formula & space group & system & method & remark & formation energy [eV per atom] & experiment \\
\hline
cubic Laves phase ThIr2 & - & - & DFT (PBEsol) & - & -0.8 & formation enthalpy -234 kJ/mol (high-temperature direct synthesis calorimetry) \\
Hf3TiN4 (hafnium titanium nitride) & R-3m & - & vdW-DF-cx & - & -2.1 & - \\
NbTaSi4 (niobium tantalum silicide) & F222 & - & PET-OMAD-S (machine-learned potential) & - & -0.6 & - \\
SnO2 (tin oxide) & P3221 & - & DFT (PBEsol) & - & -1.4 & SnO2 (tetragonal, P42/mnm): formation enthalpy -577.63 kJ/mol, or -1.9956 eV/atom (298 K) \\
Cd3ZnS4 (cadmium zinc sulfide) & Cm & - & MACE-MPA-0 (machine-learned potential) & - & -0.7 & - \\
Ba2CaSi6 (barium calcium silicide) & P-3m1 & - & PET-OMat-S (machine-learned potential) & - & -0.3 & - \\
PtReSe4 & P2/m & - & rev-vdW-DF2 & - & -0.1 & - \\
Y2Al3BN6 & P3m1 & - & DFT (PBE) & - & -1.0 & - \\
PbHgSSe & P-6m2 & - & PBE+D3(BJ) & - & -0.2 & - \\
TaVO5 (tantalum vanadium oxide) & I4mm & - & DFT (PBEsol) & - & -2.4 & - \\
WMo3Ru4 intermetallic & P-6m2 & - & MACE-MPA-0 (machine-learned potential) & - & 0.1 & - \\
SnMoTe4 (tin molybdenum telluride) & P-6m2 & - & rVV10 & - & 0.0 & - \\
BiVSe4 (bismuth vanadium selenide) & P21/m & relaxed from P21 & PET-OMat-S (machine-learned potential) & - & -0.4 & - \\
Si2GeN4 & P21/m & - & DFT-LDA & - & -1.2 & - \\
TaMnB4 & R3m & - & DFT (PBEsol) & - & -0.5 & - \\
WSe3 (tungsten selenide) & P-421m & - & DFT-LDA & doubtful: it includes the strain energy of another functional's geometry & 0.3 & - \\
Ca2MgNiO6 (calcium magnesium nickel oxide) & P4/mmm & - & BLYP & doubtful: it includes the strain energy of another functional's geometry & -1.9 & - \\
IrCu3 intermetallic & I4/mmm & - & DFT (PBE) & - & 0.2 & - \\
ScBN2 & P-3m1 & - & DFT-LDA & doubtful: it includes the strain energy of another functional's geometry & -0.7 & - \\
Pb3BPO3 & P63/mmc & - & r2SCAN+rVV10 & - & -1.2 & - \\
SnSrTa2O6 (tin strontium tantalum oxide) & P4/mmm & - & MACE-MPA-0 (machine-learned potential) & - & -2.6 & - \\
ReCu2Cl6 (rhenium copper chloride) & R-3 & - & rSCAN & not the ground state; doubtful: it includes the strain energy of another functional's geometry & -0.7 & - \\
PbCdTe2 (lead cadmium telluride) & P3m1 & - & DFT (PBEsol) & - & -0.2 & - \\
GeTaCSn & Pmm2 & - & r2SCAN meta-GGA & doubtful: it includes the strain energy of another functional's geometry & 0.5 & - \\